Simulation summary

SrMgSi2O6 in C2/c, no. 15 by r2SCAN => calculated change in the smallest direct energy gap per unit volumetric strain -5.03 eV, bulk modulus (K) 74.6 GPa
Sm3AuO6 in P-1, no. 2 by r2SCAN (remark: 4f levels left out) => calculated change in the smallest direct energy gap per unit volumetric strain -1.66 eV, bulk modulus (K) 136 GPa
Hg2OCl in C2/c by r2SCAN => calculated change in the smallest direct energy gap per unit volumetric strain -2.69 eV, bulk modulus (K) 54.0 GPa
Ca(BF4)2 in C2/m, no. 12 by r2SCAN => calculated change in the smallest direct energy gap per unit volumetric strain -0.08 eV
NiWO4 in C2/m by r2SCAN+U => calculated change in the smallest direct energy gap per unit volumetric strain 0.77 eV, d ln μ/d ln V of the magnetic moment μ -0.03, bulk modulus (K) 146 GPa; vs measured: NiWO4 (monoclinic wolframite, P2/c): bulk modulus = 137 GPa (powder, high-pressure synchrotron XRD)
Cu(H2PO2)2 in P21/c by r2SCAN+rVV10 => calculated change in the smallest direct energy gap per unit volumetric strain 2.68 eV, d ln μ/d ln V of the magnetic moment μ 0.06, bulk modulus (K) 22.3 GPa
CaAuF5 in P-1 by r2SCAN => calculated change in the smallest direct energy gap per unit volumetric strain -0.56 eV, bulk modulus (K) 17.0 GPa
Sn3(PO4)2 in C2/c, no. 15 by r2SCAN => calculated change in the smallest direct energy gap per unit volumetric strain 4.15 eV, bulk modulus (K) 21.8 GPa
MnInBr3 in Pnma by r2SCAN+U+rVV10 => calculated change in the smallest direct energy gap per unit volumetric strain 2.26 eV, d ln μ/d ln V of the magnetic moment μ 0.02, bulk modulus (K) 21.9 GPa
InZrF5 in C2/c, no. 15 by r2SCAN => calculated change in the smallest direct energy gap per unit volumetric strain 1.16 eV, bulk modulus (K) 10.0 GPa
NiCoO3 in P-1, no. 2 by r2SCAN+U => calculated change in the smallest direct energy gap per unit volumetric strain 3.91 eV, d ln μ/d ln V of the magnetic moment μ 0.96, bulk modulus (K) 206 GPa
LaAgO2 in P63/mmc, no. 194 by r2SCAN => calculated change in the smallest direct energy gap per unit volumetric strain -3.91 eV, bulk modulus (K) 98.4 GPa